Computed values

CrW3C2N2 (space group P-6m2)
functional: DFT-PBEsol
volume: 9.7 Å³/atom

SrMoO3 (space group Imma), +4.5% shear strain between [100] and [001]
functional: r2SCAN+SOC
remark: doubtful
density of states within about 0.2 eV of the Fermi level: 0.414 states/eV per atom

MnScSb2 (space group P-3m1)
functional: PET-OMat-S (machine-learned potential)
formation energy: -0.44 eV/atom

AgCu2In5 (space group Cm), biaxial ε∥ = -2.4%, (001) plane
functional: DFT-HSE06
calculated band gap: 0.00 eV

SnSSe (space group P2)
functional: RPA@r2SCAN
formation energy: -0.44 eV/atom

scheelite-type barium molybdate (space group I4_1/a), under uniaxial strain of +3% in the [100] direction, other dimensions fixed
functional: PET-MAD-S 1.6 (machine-learned potential)
energy relative to the unstrained cell: 4.233 meV/atom
uniaxial stress, positive in tension: 2.647 GPa

ScIn3S6 (space group R-3), biaxial ε∥ = -1%, (10-10) plane
functional: DFT-PBEsol
mean electron effective mass: 0.15 m_e

ytterbium(II) chloride (YbCl2) (space group P-3m1)
functional: rev-vdW-DF2
remark: 4f levels left out
calculated smallest direct gap: 5.312 eV

Fe2Co (space group I4/mmm)
functional: MEAM (force field)
shear modulus (Hill average): 85.35 GPa
Young's modulus (Hill average): 224.4 GPa
Poisson's ratio (Hill average): 0.314
longitudinal speed of sound in a polycrystal: 6.235 km/s
transverse speed of sound in a polycrystal: 3.244 km/s
elastic Debye temperature: 476.8 K

HfIr5Al4 (space group P4/mmm)
functional: PET-OMat-S (machine-learned potential)
volume: 14.4 Å³/atom

Al2GaP3 (space group Immm)
functional: r2SCAN-L
density of states within about 0.2 eV of the Fermi level: 0.435 states/eV per atom

C6N6O3 (space group P2_1), biaxial ε∥ = +2.25%, (001) plane
functional: HSE06+D3(BJ)
remark: doubtful
hole mass (harmonic mean over directions): 4.543 m_e

Cu8Ge (space group I4/mmm), -1% biaxial strain in the (001) plane
functional: DFT-r2SCAN
strain normal to the (001) plane: 1.309 %

double perovskite Ba2MnWO6 (space group Fm-3m)
functional: MACE-MPA-0 (machine-learned potential)
remark: not the ground state; without LO-TO splitting
highest zone-center phonon frequency: 772 cm-1
expt.: highest zone-centre phonon 810 cm⁻¹ (powder, Raman)

Ta3Nb2Ru3 (space group Cmmm)
functional: r2SCAN-L
remark: doubtful: it includes the strain energy of another functional's geometry
formation energy: -0.27 eV/atom

Sr6CSCl6 (space group P4/mmm)
functional: DFT-r2SCAN
formation energy: -2.10 eV/atom

ZrNi2Sb2 (space group I4/mmm)
functional: WC
formation energy: -0.17 eV/atom

Sc2TiIn (space group P4/mmm)
functional: DFT-r2SCAN
formation energy: -0.23 eV/atom

LaSc2O4 (space group Cmcm)
functional: SevenNet-0 (machine-learned potential)
bulk modulus: 141 GPa

V2CrMo3Mn6 (space group I4mm), external pressure of 1.5 GPa
functional: DFT-r2SCAN
volume: 12.2 Å³/atom

magnesium dichloride (MgCl2), atomically thin sheet, ε_biax = +0.5% in plane
functional: HSE12s
remark: without LO-TO splitting
highest zone-center phonon frequency: 398 cm-1

Ba2EuSb2 (space group P-3m1)
functional: PET-OMat-S (machine-learned potential)
elastic constant C44: 15.76 GPa
Poisson's ratio (Hill average): 0.313
longitudinal speed of sound in a polycrystal: 2.816 km/s
transverse speed of sound in a polycrystal: 1.468 km/s
elastic Debye temperature: 140.0 K

NpOSe (space group P4/nmm)
functional: PBEsol+SOC
largest spin moment on one atom: 2.800 μB
largest orbital moment on one atom, in size: 2.419 μB

Pb2CdSnSe4 (space group P3m1)
functional: DFT-HSE06
density: 5.551 g/cm³
mean distance to the nearest neighbour: 2.786 Å
lattice constant a: 4.285 Å
lattice constant c: 18.09 Å
mean distance from the Sn site to its 4 nearest neighbours: 2.982 Å

Hf5TiC4N2 (space group C2/m)
functional: DFT-r2SCAN
density of states within about 0.4 eV of the Fermi level: 0.162 states/eV per atom

TaNb2MoC4 (space group P1), P1 site ordering
functional: DFT-r2SCAN
formation energy: -0.53 eV/atom

FeBi2F8 (space group C2/m)
functional: PBEsol+U+SOC
net magnetic moment: 0.36 μB/atom

TaMnSe5 (space group P2_1/m)
functional: r2SCAN+rVV10
remark: not the ground state
net magnetic moment: 0.55 μB/atom

Cd3MgSSe3 (space group P3m1)
functional: WC
volume: 26.7 Å³/atom

Co3RuNi4Si4 (space group Pm)
functional: DFT-r2SCAN
lattice constant a: 5.118 Å
lattice constant b: 3.694 Å
lattice constant c: 7.016 Å
density: 7.824 g/cm³
mean distance to the nearest neighbour: 2.294 Å

Nb2Ru (space group I4/mmm)
functional: DFT-r2SCAN
reflectance at 589 nm: 59.20 %
refractive index at 589 nm: 4.494
extinction coefficient at 589 nm: 3.724
refractive index at 193 nm: 1.071
extinction coefficient at 193 nm: 2.948

ScTi2B6 (space group P6/mmm), on the lattice of ScV2B6
functional: DFT-HSE06
bulk modulus: 318 GPa